[GGA-PBEsol] AgCu3O2 (Cmce), +2% uniaxial strain along [100] (remark: doubtful): cell parameter along the b axis = 6.765 Å, c = 8.423 Å
[GGA-PBEsol] triclinic Fe2SrP4O14 (P-1, #2), (001)-plane biaxial strain: -3% (remark: not the ground state): largest local magnetic moment (spin contribution) = 4.078 μB, strain energy = 10.63 meV per atom, mean in-plane normal stress in the tension-positive convention = -4.307 GPa
[rSCAN] BAl2N3 (P3m1): theoretical lowest direct band-gap energy E_dir = 4.685 eV
[SevenNet-l3i5+D3(BJ) (machine-learned potential)] Sc2O3 (R3m) (remark: without LO-TO splitting): maximum zone-center phonon frequency (no LO-TO splitting) = 610 cm⁻¹ [lab value: Sc2O3 (Ia-3): highest zone-centre phonon = 669 cm⁻¹ (powder, Raman)]
[GGA-PBE] trigonal Zn2Cd4S5Te (P3m1, #156), at p = 1 GPa (remark: without LO-TO splitting): maximum zone-center phonon frequency (no LO-TO splitting) = 317 cm⁻¹
[GGA-PBE] tetragonal Mg2HfSnO6 (magnesium hafnium tin oxide) (P4/mmm, #123): theoretical lowest direct band-gap energy E_dir = 1.137 eV
[GGA-PBE] hexagonal ScAl2Sb3 (scandium aluminum antimonide) (P-6m2, #187): E_form = -0.2 eV/atom
[GGA-PBE] rhombohedral TaNb4P5 (tantalum niobium phosphide) (R-3m, #166), at p = 12 GPa: atomic volume = 15 Å3/atom
[PW91] hexagonal CoSc2SiN4 (P-6m2, #187) (remark: doubtful: it includes the strain energy of another functional's geometry): E_form = -0.7 eV/atom
[GGA-PBE] Fe3Co3Ga2C (P4mm): D(E) averaged from about 0.2 eV below to about 0.2 eV above EF = 0.659 states/eV per atom, DOS spin polarization near EF = -63.51 %, largest local magnetic moment (spin contribution) = 2.313 μB
[MACE-MPA-0 (machine-learned potential)] monoclinic Sr2HfTiO6 (strontium hafnium titanium oxide) (C2/m, #12): Hill shear modulus = 76.58 GPa, Hill-averaged Young's modulus = 198.8 GPa, νH = 0.298, aggregate compressional wave velocity VP = 6.490 km s⁻¹, vt (polycrystal) = 3.482 km s⁻¹, Debye characteristic temperature from elastic data = 491.3 K
[PET-OMat-S (machine-learned potential)] Ni4GeSi3 (R3), -3% biaxial strain in the (0001) plane, other dimensions held: strain energy = 26.55 meV per atom, mean in-plane normal stress in the tension-positive convention = -13.04 GPa
[PW91] tetragonal CrFeNiZn intermetallic (P4mm, #99): net spin moment = 1.7 μB/atom
[PBE0] hexagonal zinc monoselenide: theoretical energy gap = 2.7 eV [lab value: band gap = 2.8 eV (wurtzite)]
[LDA] rhombohedral MgGa5P4 (magnesium gallium phosphide) (R3m, #160): E_form = -0.2 eV/atom
[r²SCAN] orthorhombic Pb3HfTi2O9 (lead hafnium titanium oxide) (Cmmm, #65), at p = 2 GPa: unit cell dimension a = 5.635 Å, cell parameter along the b axis = 16.89 Å, c = 4.006 Å, density ρ = 9.054 g/cm^3, avg. NN distance rNN = 2.094 Å, shortest bond length from O to its first coordination sphere = 1.911 Å
[GGA-PBEsol] trigonal RhCo intermetallic (P3m1, #156), P3m1 configuration, 12% heteroatomic pairs: DOS spin polarization near EF = -22.27 %, largest local magnetic moment (spin contribution) = 1.696 μB
[GGA-PBE] Dy2Co3Si5 (C2/c): unit cell dimension a = 10.75 Å, cell parameter along the b axis = 11.41 Å, c = 5.497 Å, ∠(a, c) of the conventional cell = 118.7 deg [lab value: a = 10.725, b = 11.41, c = 5.474 Å (diffraction, on the paper's own axes)]
[Tersoff (force field)] BN (boron nitride), 2D form, in-plane strain: -1%, biaxial: lowest ω_opt(Γ) (< 0 if imaginary) = 874.7 cm⁻¹
[PBE+D3(BJ)] tetragonal Al2GaPAs2 (I-4m2, #119), (001)-plane biaxial strain: +2%: lowest ω_opt(Γ) (< 0 if imaginary) = 80.78 cm⁻¹
[SevenNet-l3i5 (machine-learned potential)] orthorhombic RuCuAl4 intermetallic (Cmmm, #65), (100)-plane biaxial strain: -0.5%: atomic volume = 14 Å3/atom
[MACE-MPA-0 (machine-learned potential)] trigonal SrMgCuAs2 (strontium magnesium copper arsenide) (P3m1, #156): Hill shear modulus = 25.66 GPa, Hill-averaged Young's modulus = 65.54 GPa, C11 = 80.27 GPa, C12 = 32.06 GPa, C13 = 32.53 GPa, C33 = 86.05 GPa
[GGA-PBE] cubic strontium titanium oxide, at the lattice parameters of BaTiO3: theoretical energy gap = 1.8 eV [lab value: unstrained SrTiO3 (Pm-3m): band gap = 3.2 eV (bulk)]
[PET-MAD-S 1.6 (machine-learned potential)] orthorhombic InGaS2 (indium gallium sulfide) (I222, #23): E_form = -0.6 eV/atom